First-principles data

formula	space group	system	experimental value	functional	remark	result
Ni2WAl	P-1	-	-	r2SCAN	-	enthalpy of formation -0.32 eV per atom
CaFe<sub>2</sub>O<sub>4</sub>	P2<sub>1</sub>	-	CaFe2O4 (Pnma): bulk modulus = 159 GPa (single crystal, single-crystal X-ray diffraction under pressure)	r2SCAN+U	-	compression modulus 42 GPa
HfMnP	Pnma	-	-	r2SCAN	-	enthalpy of formation -1.04 eV per atom
Ba<sub>5</sub>Sc<sub>2</sub>Ru<sub>2</sub>O<sub>13</sub>	Cmcm	-	-	r2SCAN	-	net magnetization 0.00 μB/atom
Cs<sub>2</sub>Au<sub>2</sub>CdBi<sub>2</sub>	Ibam	-	-	r2SCAN	-	crystal density 6.69 g/cc; energy relative to the most stable decomposition products 27 meV/atom; cohesive energy 2.35 eV per atom
MgNb<sub>2</sub>N<sub>4</sub>	Cm	-	-	r2SCAN	-	net magnetization 0.00 μB/atom
YGa2	P6/mmm	-	volume = 21.05 Å³/atom (diffraction)	r2SCAN	-	cell volume per atom 20.8 Å^3/atom
GeSiN<sub>2</sub>S	C2	-	-	r2SCAN+rVV10	-	computed direct gap E<sub>g</sub>^dir 2.26 eV
(2 1 1) Sr<sub>2</sub>Os<sub>2</sub>O<sub>7</sub> surface	Fd-3m	-	-	r2SCAN	may be polar	surface energy γ 1.19 J m-2
Sr2Mo2O7	R3m	-	-	r2SCAN	-	crystal density 5.41 g/cc; energy relative to the most stable decomposition products 158 meV/atom; cohesive energy 5.71 eV per atom; N(E<sub>F</sub>) 0.23 per eV per atom
LaBiPtO<sub>5</sub>	Cc	NSP calculation	-	r2SCAN+rVV10	-	enthalpy of formation -1.84 eV per atom
TiV<sub>6</sub>Ga	F4<sub>1</sub>32	-	-	r2SCAN	the magnetic order is undecided	net magnetization 0.02 μB/atom
NbO<sub>2</sub>	I4/mmm	-	NbO2 (I41/a): formation enthalpy = -799 kJ/mol (298 K)	PBEsol	-	enthalpy of formation -2.42 eV per atom
ZnTe2O3F4	Pmn21	-	-	G0W0 with spin-orbit coupling	-	computed band-gap energy 5.89 eV
MnTcO<sub>4</sub>	Cmmm	-	-	r2SCAN	the magnetic order is undecided	net magnetization 0.09 μB/atom
Co<sub>2</sub>Pd<sub>2</sub>Zn<sub>3</sub>	I4/mmm	-	-	r2SCAN	-	cell volume per atom 13.0 Å^3/atom
Zr<sub>3</sub>TaS<sub>8</sub>	R-3m	-	-	r2SCAN+rVV10	-	average potential for lithium uptake down to 0.05 V 1.03 V; gravimetric Li capacity (0.05 V lower cut-off) 603 mAh/g; volume change on Li uptake down to 0.05 V 70 %
ordered Sn<sub>0.75</sub>Ge<sub>0.25</sub>Te	R3m	-	-	r2SCAN+rVV10	-	computed direct gap E<sub>g</sub>^dir 0.40 eV
(1 0 1) InGe<sub>2</sub>As surface	I-42d	-	-	r2SCAN+rVV10	-	surface energy γ 0.79 J m-2
CrTa17N9	Cm	-	-	r2SCAN	-	compression modulus 281 GPa
WS<sub>4</sub>	P1	-	-	r2SCAN+rVV10	-	cell volume per atom 23.4 Å^3/atom
MgSO<sub>3</sub>·5H<sub>2</sub>O	P1	-	-	r2SCAN+rVV10	-	crystal density 1.99 g/cc; energy relative to the most stable decomposition products 30 meV/atom; cohesive energy 3.88 eV per atom
Bi<sub>2</sub>VO<sub>4</sub>	P2<sub>1</sub>/c	-	-	r2SCAN+U+rVV10	-	enthalpy of formation -1.71 eV per atom
MnS	P-3m1	-	-	r2SCAN+rVV10	-	net magnetization 0.00 μB/atom